formula & symmetry & case & method & remark & result & experiment \\
\hline
Ti$_{2}$Pt$_{6}$B & #225 & - & DFT-PBEsol & - & spectral reflectance at 589 nm 55.70 %; optical constant n at 589 nm 4.674; k at 589 nm 3.163; optical constant n at 193 nm 1.591; k at 193 nm 1.970 & - \\
WTa2Al8 & C2/m & -2% uniaxial strain along [001] & AM05 & - & calculated energy band gap 0.0 eV & - \\
FePtNi$_{4}$ & #65 & +3% (100) biaxial strain & DFT (r2SCAN) & - & net magnetic moment μ 1.1 μB/atom & - \\
BaSiH6 & Fm-3m & - & LDA+SOC & - & calculated lowest direct bandgap 2.731 eV & - \\
Y6C2N & C2/m & - & SevenNet-l3i5 (machine-learned potential) & - & V/N 22 Å³ per atom & - \\
Mg3HfTi2Ag6 & Cmmm & on the lattice of Mg3HfTi2Pd6 & DFT (r2SCAN) & - & mean density of states in a window of roughly ±0.4 eV centred on E$_{F}$ 0.561 states/eV per atom; degree of spin polarisation around E$_{F}$ 13.12 %; largest single-site spin moment (m$_{max}$) 0.996 μB & - \\
CoPd$_{4}$In & #65 & - & DFT (r2SCAN) & - & volumetric mass density 10.93 g cm⁻³; mean NN distance 2.705 Å; unit cell dimension a 4.057 Å; lattice parameter b 11.19 Å; c-axis length 4.012 Å; mean Co-site bond distance (CN = 12) 2.760 Å & - \\
SrB$_{2}$PbSe$_{6}$ & #148 & - & LAK & - & calculated energy band gap 0.2 eV & - \\
LiNaBi2S4 & P2/m & - & DSH & - & calculated energy band gap 2.2 eV & - \\
Zn4Bi2O & I4/mmm & - & DFT (r2SCAN) & - & E$_{form}$ -0.1 eV per atom & - \\
NbPt$_{3}$S$_{8}$ & #164 & +1.2% (0001) biaxial strain & r²SCAN+D3(BJ) & - & mean density of states in a window of roughly ±0.4 eV centred on E$_{F}$ 0.195 states/eV per atom; energy relative to the unstrained structure 3.530 meV atom⁻¹; average in-plane stress (tensile positive) 2.490 GPa & - \\
LaPtAl & #12 & - & MACE-MPA-0 (machine-learned potential) & without LO-TO splitting & highest-frequency Γ mode without LO–TO splitting 310 1/cm & - \\
RbMgBiCl$_{6}$ & #149 & under 4.5 GPa pressure & HSE06+BSE & - & median optical transition energy E$_{med}$ 7.830 eV & - \\
Nb$_{6}$InGa & #200 & uniaxial [111] strain of +2.4% & hybrid DFT (HSE06) & doubtful: the cells may differ in a second way, such as a distortion that only some of them made, so their differences needn't come from the stated change & mean density of states in a window of roughly ±0.2 eV centred on E$_{F}$ 0.849 states/eV per atom & - \\
NbVI$_{6}$ & #162 & uniaxial [11$\bar{2}$0] strain of +1.5% & mBEEF & - & calculated energy band gap 0.2 eV & - \\
Zr$_{2}$VS$_{4}$Se$_{2}$ & #156 & under 2 GPa pressure & rev-vdW-DF2 & - & mean density of states in a window of roughly ±0.2 eV centred on E$_{F}$ 0.404 states/eV per atom; degree of spin polarisation around E$_{F}$ -25.37 %; largest single-site spin moment (m$_{max}$) 0.859 μB & - \\
Li$_{2}$PbGeS$_{3}$Se & #35 & ordered Cm structure with 44% unlike-atom pairs & DFT-PBEsol & doubtful: it relaxed to a cell whose proportions differ from the given one's by over 8% & electron effective mass m* 0.44 m_0 & - \\
SrCd2Br6 & C2/m & - & hybrid DFT (HSE06) & doubtful: the result may have an error that comes from the set-up or the analysis & Br-site bond distance averaged over the first neighbor shell 3.041 Å & - \\
AuPb & #194 & - & PET-OMat-S (machine-learned potential) & - & V/N 27 Å³ per atom & - \\
BaP$_{2}$HfO$_{6}$ & #148 & - & mBEEF & - & calculated lowest direct bandgap 3.211 eV & - \\
8H-ZnS & #186 & +1.2% (11$\bar{2}$0) biaxial strain & MACE-MPA-0 (machine-learned potential) & - & V/N 21 Å³ per atom & unstrained ZnS (8-layer polytype, P63mc): volume 19.71 Å³/atom (diffraction) \\
C$_{6}$H$_{3}$I$_{2}$NSe$_{3}$ & #2 & - & r²SCAN+D3(BJ) & - & E$_{form}$ 0.2 eV per atom & - \\
TaNbN2 & Imm2 & - & DFT-PBEsol & - & electron effective mass m* 0.45 m_0 & - \\
CsRb$_{2}$TcO$_{4}$ & #82 & - & DFT (r2SCAN) & - & V/N 22 Å³ per atom & - \\
Sn3Pb2Si3 & P3m1 & at 1 GPa & MS-B86bl & - & V/N 30 Å³ per atom & - \\
RuInF$_{6}$ & #166 & - & DFT-PBEsol & not the ground state & net magnetic moment μ 0.4 μB/atom & - \\
ScZr$_{2}$Rh$_{4}$Zn & #166 & +3% biaxial strain in (11$\bar{2}$0), no Poisson relaxation & DFT (r2SCAN) & - & mean NN distance 2.771 Å; smallest first-neighbour distance of zinc 2.802 Å; maximum first-shell bond length around zinc 3.225 Å & - \\
SnCdSe$_{2}$ & #156 & - & rev-vdW-DF2 & - & V/N 31 Å³ per atom & - \\
C$_{8}$H$_{8}$I$_{4}$ & #14 & - & mBEEF & - & calculated energy band gap 3.0 eV & - \\
Y$_{3}$Ni$_{2}$Cu$_{3}$ & #189 & - & MACE-MPA-0 (machine-learned potential) & - & elastic tensor component C$_{44}$ 36.65 GPa; ν$_{H}$ 0.326; longitudinal sound speed in the polycrystalline material 4.136 km s⁻¹; transverse acoustic velocity v$_{T}$ in polycrystalline form 2.103 km s⁻¹; Debye temperature from elastic constants 264.3 K & - \\
Cu2ZnSnS4 & Pm & - & PET-OMat-S+D3(BJ) (machine-learned potential) & - & V/N 20 Å³ per atom & Cu2ZnSnS4 (I-4): volume 20.02 Å³/atom (293 K, diffraction) \\
SrCaPd8Sn4 & I422 & - & N12-SX & - & calculated energy band gap 0.0 eV & - \\